DFT (r2SCAN) predicts that Mg4Hg3Pb in Im-3m has a volume of 21.9 Å³ per atom.

DFT (r2SCAN) gives Cs2ZnSnSe4 in I-42m a magnetic moment of 0.00 μB per atom.

hybrid DFT (HSE06) predicts that BiZnO3 in R3 has a calculated band gap of 2.17 eV.

r²SCAN+rVV10, from the optical spectrum gives ScCuAsP in P4/nmm a plasma energy of the free electrons of 5.18 eV.

r²SCAN+rVV10 predicts that CaTlP in P4/nmm has a magnetic moment of 0.00 μB per atom.

DFT (r2SCAN) predicts that strontium closo-dodecaborate in P31c has a formation energy of -0.39 eV per atom.

DFT (r2SCAN) gives Pb2Si3O8 in I-43m (remark: without LO-TO splitting) a highest zone-center phonon of 1183 cm⁻¹.

r²SCAN+rVV10 gives ZnC5 in P-3m1 a volume of 10.1 Å³ per atom.

r²SCAN+rVV10 predicts that LiCaScN2 in Cmc21 has a magnetic moment of 0.00 μB per atom.

Experimentally, AgI (P6mm) has a volume of 34.45 Å³/atom (diffraction). r²SCAN+rVV10 predicts that silver(I) iodide in P63/mmc has a volume of 28.1 Å³ per atom.

DFT (r2SCAN) gives Pt3AgGaGe in P-6m2 a volume of 17.9 Å³ per atom.

DFT (r2SCAN) gives Li4FeSb2 in P4/nmm an electron effective mass of 1.14 electron masses.

DFT (r2SCAN) gives Ruddlesden-Popper Sr2ZrO4 in I4/mmm a volume of 15.4 Å³ per atom.

r²SCAN, of the electrons alone, at long wavelengths gives K2GeCl6 in P63mc a refractive index of 1.684 and a birefringence of 0.028.

r²SCAN+D4 gives AgICl2 in C2/m a density of 4.59 g/cm³ and an energy above competing phases of 26 meV/atom.

DFT (r2SCAN) gives o-phosphorus(V) oxide a static dielectric constant of 4.7.

hybrid DFT (HSE06) gives Li2TaVO6 in R3 a volume of 9.9 Å³ per atom.

When Cs2Cu2TiSe4 (P42/mcm) is measured, the volume is 27.08 Å³/atom (153 K, diffraction). DFT (r2SCAN) predicts that Cs2Cu2TiSe4 in P42/mcm has a volume of 27.6 Å³ per atom.

RPBE predicts that NbPdZn2 in Fm-3m (compare: mixture) has a volume in RPBE of 15.71 Å³ per atom, a formation energy in RPBE of -0.102 eV per atom and a largest moment on an atom in RPBE of 0.38 μB.

r²SCAN, for one domain at 0 K predicts that orthorhombic monopotassium phosphate has a size of the longitudinal piezoelectric coefficient d along c of 2.1 pC/N.

r²SCAN+rVV10 predicts that In3SeS2 in Cm has a density-of-states mass of the electrons of 0.16 mₑ, an electron mass in the lightest direction of 0.14 mₑ, an electron mass in the heaviest direction of 0.19 mₑ, an electrons' distance to the next band at their edge of 1.02 eV, a density-of-states mass of the holes of 0.81 mₑ and a hole mass in the lightest direction of 0.15 mₑ.

DFT (PBE) gives KYS2 in R-3m a magnetic moment of 0.00 μB per atom.

DFT (r2SCAN) predicts that TlPb(CO3)F in P-6m2 has a magnetic moment of 0.00 μB per atom.

DFT (r2SCAN) gives Ag4TeS7 in P1 a calculated band gap of 1.47 eV.